DFT results

## CoNi4 [I4/mmm]
r2SCAN+rVV10 results
volume per atom: 10 Å3/atom

## CdBH₅ [C2/c], -1% equibiaxial strain in (001)
DFT (PBEsol) results
volume per atom: 9 Å3/atom

## AuAgRb₂H₆ [I4/mmm]
TASK results
electron band mass: 0.69 m_0

## tetragonal IrTi, uniaxial strain ∥ [110]: +1.6%
HSE06 hybrid DFT results
volume per atom: 15 Å3/atom
observed: unstrained IrTi (P4/mmm): volume 14.74 Å³/atom (diffraction)

## ReMoTe₄ [P6̄m2]
r2SCAN+rVV10 results
remark: doubtful: two programs disagree under rev-vdW-DF2
E_f: -0.1 eV atom⁻¹

## Ni₂PtFe [P4/mmm]
EAM (force field) results
remark: without LO-TO splitting
top zone-centre optical mode: 281 1/cm

## SnIr₆Ge [P4/nbm]
SevenNet-l3i5 (machine-learned potential) results
Voigt–Reuss–Hill shear modulus: 44.47 GPa
Hill-averaged Young's modulus: 127.2 GPa
highest phonon frequency at q = 0 for the cell used in the calculation: 252.8 1/cm
configurational energy (I4̄2m ordering taken as zero): -0.158 meV atom⁻¹
Hill-averaged Poisson ratio: 0.429
vL (polycrystal): 4.438 km/s

## Cu₂CaAs₂ [P4/nmm]
DFT-LDA results
remark: doubtful
extinction coefficient κ (λ = 589 nm): 2.087

## PbTlI₂Br [Pmmm], at 2 GPa
HSE06@PBE results
calculated minimum direct band gap: 1.763 eV

## C₅H₇N₁₁O₆ [P1̄]
HSE06+D3(BJ) results
remark: doubtful: the cell isn't fully relaxed
volume per atom: 10 Å3/atom
observed: volume 9.97 Å³/atom (150 K, diffraction)

## KSeO₄ [P1̄]
PET-MAD-S 1.6 (machine-learned potential) results
volume per atom: 17 Å3/atom

## BiBa₄Te₂I [I4/mmm]
DFT (PBEsol) results
remark: without LO-TO splitting
top zone-centre optical mode: 103 1/cm

## alpha-VSr₂O₄ [I4/mmm], +1.5% equibiaxial strain in (001)
DFT (PBEsol) results
volume per atom: 13 Å3/atom
observed: unstrained VSr2O4 (I4/mmm): volume 13.22 Å³/atom (diffraction)

## InTi₄N₂S [P6̄m2], +2.4% equibiaxial strain in (112̄0), other strain components zero
PBEsol+DMFT results
maximum long-time d-shell magnetic moment in the paramagnetic phase: 0.123 μ_B
maximum short-time (τ = 0) d-shell moment: 1.557 μ_B
mass enhancement m*/m: 1.219

## PdNiSi₂ [P4mm]
MACE-MPA-0 (machine-learned potential) results
Voigt–Reuss–Hill shear modulus: 52.91 GPa
Hill-averaged Young's modulus: 141.9 GPa
C11: 168.2 GPa
C12: 135.8 GPa
C13: 109.5 GPa
C33: 320.7 GPa

## SnGeSSe [P2₁/m]
B3LYP results
calculated bandgap energy: 2.0 eV

## LiAuBaGe₂ [I4̄m2]
TM results
electronic DOS in a window of about ±0.2 eV centered on the Fermi energy: 0.409 states/eV per atom

## BiNdLaO₂ [P4/mmm]
HSE03 results
largest single-site spin moment (m_max): 2.829 μ_B

## InYCO [P6₃mc]
DFT (PBEsol) results
remark: doubtful
average high-frequency dielectric constant: 8.361
long-wavelength index of refraction (isotropic average): 2.892

## AlIr₄Nb [F4̄3m]
DFT (PBEsol) results
volume per atom: 16 Å3/atom

## C₇H₁₃Cl₂N [P2₁2₁2₁], at 1 GPa
PET-OMAD-S+D3(BJ) (machine-learned potential) results
remark: without LO-TO splitting
top zone-centre optical mode: 3049 1/cm

## Cu₄AuRh [Pmmm], -1.5% equibiaxial strain in (001)
DFT (PBEsol) results
electronic DOS in a window of about ±0.2 eV centered on the Fermi energy: 0.712 states/eV per atom
ΔE vs. the undeformed cell: 3.184 meV atom⁻¹
direction-averaged in-plane stress σip (positive for tension): -2.518 GPa

## Sb₃NbO₇ [C222₁]
MN12-SX results
calculated bandgap energy: 2.1 eV

## Ni₉PtFe₂ [P4/mmm]
MACE-MPA-0 (machine-learned potential) results
C44: 128.1 GPa
Hill-averaged Poisson ratio: 0.301
vL (polycrystal): 5.842 km/s
shear sound speed (polycrystalline): 3.117 km/s
θD^el: 458.8 K

## CaSrSe₄ [C2/m]
BEEF-vdW results
calculated bandgap energy: 0.0 eV

## Al₂Ca₃P₄ [C2/c]
HSE06 hybrid DFT results
calculated bandgap energy: 1.9 eV

## Pr2Fe2O3Se2 [I4/mmm]
HSE06 hybrid DFT results
net magnetization: 1.3 μB per atom

## Na4HgP2 [R-3m], +1.5% uniaxial strain along [0001], other dimensions held
DFT-LDA results
calculated bandgap energy: 0.7 eV

## VCsCl₆ [F4̄3m]
PET-OMat-S (machine-learned potential) results
volume per atom: 36 Å3/atom

## B2 PuSe
HSE06 hybrid DFT results
net magnetization: 3.0 μB per atom

## CdAgAsS₄ [I4̄]
DFT (PBEsol) results
calculated bandgap energy: 1.3 eV

## Ba2IrPtO6 [P-3m1]
DFT (PBEsol) results
electronic DOS in a window of about ±0.2 eV centered on the Fermi energy: 0.850 states/eV per atom